We ran PET-MAD-S 1.6 (machine-learned potential) on ordered AlAs0.6Sb0.4 [Imm2] (remark: without LO-TO splitting) and found that its highest phonon wavenumber at q = 0 (without LO–TO splitting) is 355 cm^-1.
When InZnZrHf [P4mm] is calculated with r²SCAN (remark: without LO-TO splitting), the highest phonon wavenumber at q = 0 (without LO–TO splitting) is 194 cm^-1.
When SrN6 [Fddd] (at 7.5 GPa) is calculated with HSE06 (remark: without LO-TO splitting), the highest phonon wavenumber at q = 0 (without LO–TO splitting) is 2275 cm^-1.
We ran GGA-PBEsol on Sc3C [P63/mcm] (remark: without LO-TO splitting) and found that its highest phonon wavenumber at q = 0 (without LO–TO splitting) is 676 cm^-1.
When Al3In3P5As [Cm] (cell parameters taken from In3Al3P5Sb) is calculated with GGA-PBEsol (remark: without LO-TO splitting), the highest phonon wavenumber at q = 0 (without LO–TO splitting) is 409 cm^-1.
When HfGeS4 [I41/a] is calculated with GGA-PBEsol (remark: without LO-TO splitting), the highest phonon wavenumber at q = 0 (without LO–TO splitting) is 397 cm^-1.
In experiments on Cu2O (Pn-3m), the highest zone-centre phonon is 79 meV, or 637 cm⁻¹ (Γ4- (Γ15-) mode). When cuprite Cu2O is calculated with GGA-PBEsol (remark: without LO-TO splitting), the highest phonon wavenumber at q = 0 (without LO–TO splitting) is 651 cm^-1.
We ran HSE06 on NiAs-type ScTe [P63/mmc] (+1% biaxial strain in the (11-20) plane) (remark: without LO-TO splitting) and found that its highest phonon wavenumber at q = 0 (without LO–TO splitting) is 211 cm^-1.
We ran PET-MAD-S 1.6 (machine-learned potential) on Ag8SF6 [R-3] (+1% biaxial strain in the (10-10) plane) (remark: without LO-TO splitting) and found that its highest phonon wavenumber at q = 0 (without LO–TO splitting) is 348 cm^-1.
Experiment gives LiZnP (F-43m) a highest zone-centre phonon of 363 cm⁻¹ (Raman scattering). We ran GGA-PBEsol on LiZnP [P4/nmm] (remark: without LO-TO splitting) and found that its highest phonon wavenumber at q = 0 (without LO–TO splitting) is 370 cm^-1.
We ran HSE06 on ordered Hf0.5Zr0.5RhAs [P-4m2] (remark: without LO-TO splitting) and found that its highest phonon wavenumber at q = 0 (without LO–TO splitting) is 240 cm^-1.
We ran HSE06 on Co2TaSi3 [P-4m2] (remark: without LO-TO splitting) and found that its highest phonon wavenumber at q = 0 (without LO–TO splitting) is 389 cm^-1.
When orthorhombic LaScO3 [Pnma] is calculated with r²SCAN (remark: without LO-TO splitting), the highest phonon wavenumber at q = 0 (without LO–TO splitting) is 669 cm^-1.
When CuPd3 [Pmm2] is calculated with GGA-PBEsol (remark: without LO-TO splitting), the highest phonon wavenumber at q = 0 (without LO–TO splitting) is 236 cm^-1.
We ran HSE06 on HfCo2Si2 [I4/mmm] (-2% equibiaxial strain in (110)) (remark: without LO-TO splitting) and found that its highest phonon wavenumber at q = 0 (without LO–TO splitting) is 572 cm^-1.
When AlZnCuPd [P4mm] is calculated with GGA-PBEsol (remark: without LO-TO splitting), the highest phonon wavenumber at q = 0 (without LO–TO splitting) is 301 cm^-1.